Calculated properties

Task: estimate the DFT-PBE result for TlInS2-II (shear strain of +2.25% between the [0001] and [11-20] directions).
Answer: theoretical band gap 0.46 eV
As measured, unstrained TlInS2 (layered, C2/c) has a band gap of 2.28 eV (fundamental absorption edge).

Task: estimate the HSE06@PBE result for BiAl3O6 in Pm, monoclinic.
Answer: theoretical band gap 1.34 eV

Task: estimate the DFT-r2SCAN result for WMo3N4 in C2/m (+2.4% biaxial strain in the (100) plane, other dimensions held).
Answer: theoretical band gap 0.00 eV

Q: What does DFT (LDA) give for an isolated sheet of SnSSe?
A: The theoretical band gap is 0.87 eV.

Task: estimate the DFT-PBE result for SmPd2Al2 in I4/mmm, tetragonal (constrained to the SmPd2Ga2 lattice).
Answer: theoretical band gap 0.00 eV

Q: What does PBE0@PBE give for Li8HfO6 in R-3, rhombohedral?
A: The theoretical band gap is 8.05 eV.

Task: estimate the DFT-PBE result for a sheet of AlN.
Answer: theoretical band gap 2.90 eV

Q: What does HSEsol give for Ga2PSb in P3m1, trigonal?
A: The theoretical band gap is 0.00 eV.

Q: What does DFT-PBE give for Pb3ZrTi2O9 in P4mm?
A: The theoretical band gap is 1.71 eV.

Task: estimate the DFT-PBEsol result for Cu2S in P43212 (-1% uniaxial strain along [110]).
Answer: theoretical band gap 0.60 eV
Experimentally, unstrained Cu2S (chalcocite, P21/c) has a band gap of 1.2 eV (direct).

Task: estimate the HSE06@PBE result for CsSrCl3 in Cmcm, orthorhombic (biaxial ε∥ = +1.5%, (100) plane).
Answer: theoretical band gap 6.71 eV

Q: What does optB88-vdW give for CuSnO2 in P4mm, tetragonal (+1% equibiaxial strain in (001), other strain components zero)?
A: The theoretical band gap is 0.00 eV.

Task: estimate the DFT-PBE result for Cr3Si in Fm-3m (+1% biaxial strain in the (110) plane) (remark: doubtful).
Answer: theoretical band gap 0.00 eV
Measurements on unstrained Cr3Si (A15, Pm-3n) find a band gap of 0 eV (metallic, no gap).

Task: estimate the DFT-PBEsol result for LaB6 in Pm-3m (on the lattice of SrB6).
Answer: theoretical band gap 0.00 eV

Task: estimate the DFT-HSE06 result for Al3V3N8 in R-3m (-4.5% biaxial strain in the (0001) plane) (remark: doubtful: the step to a band edge, which was taken from another method's bands, may not hold here).
Answer: theoretical band gap 0.91 eV

Q: What does DFT (LDA) give for ferroelectric LiNbO3 in R3c?
A: The theoretical band gap is 3.44 eV.
In the lab, it shows a band gap of 4.0 eV (approximate).